Simulation summary

Experiment gives Cr2B (I4/mcm) at ambient pressure a volume of 9.67 Å³/atom (diffraction). When Cr2B (I4/mcm) (at 3 GPa) is calculated with PET-OMat-S (machine-learned potential), the V/N is 9 A^3/atom.
We ran EAM (force field) on AlCuPd2 (P4/mmm, #123) (remark: doubtful: it relaxed to a cell whose proportions differ from the given one's by over 8%) and found that its V/N is 15 A^3/atom.
When Hf2Si4TaV (Pmmm, #47) is calculated with PET-MAD-S 1.6 (machine-learned potential), the V/N is 16 A^3/atom.
We ran PET-MAD-S 1.6+D3(BJ) (machine-learned potential) on In7GaSb8 (P-4m2) (-0.8% uniaxial strain along [110]) and found that its V/N is 34 A^3/atom.
We ran r2SCAN meta-GGA on Be8Ta3Ti (Fmmm, #69) and found that its V/N is 11 A^3/atom.
When La2S2Te (P-3m1, #164) is calculated with r2SCANh, the V/N is 30 A^3/atom.
When Pt8Al (I4/mmm) is calculated with SevenNet-0 (machine-learned potential), the V/N is 16 A^3/atom.
We ran rVV10 on C6H3I2NSe3 (P-1, #2) and found that its V/N is 18 A^3/atom.
We ran DFT (PBEsol) on ordered Si0.5Sn0.5 (Pm-3m, #221) and found that its V/N is 21 A^3/atom.
We ran GFN1-xTB (tight binding) on AlGa2In4P7 (R3m, #160) (uniaxial strain ε = -0.5% along [1-100]) and found that its V/N is 24 A^3/atom.
We ran DFT-LDA on Ag2SrO2 (P-3m1) and found that its V/N is 15 A^3/atom.
We ran PET-OMat-S (machine-learned potential) on Y2TaMoCSi2 (Cm) and found that its V/N is 18 A^3/atom.
We ran r2SCAN meta-GGA on ordered Hg0.75Cd0.25S (Amm2, #38) and found that its V/N is 26 A^3/atom.
We ran HSE06 hybrid DFT on Ag2AlF6Na (Fm-3m, #225) and found that its V/N is 13 A^3/atom.
We ran MACE-MPA-0 (machine-learned potential) on Hg3Sn2Se2Te3 (C2/m) and found that its V/N is 31 A^3/atom.
We ran DFT (PBEsol) on Fe3RuTi4 (I4/mmm, #139) (ordered, space group I4/mmm, 50% unlike pairs) and found that its V/N is 13 A^3/atom.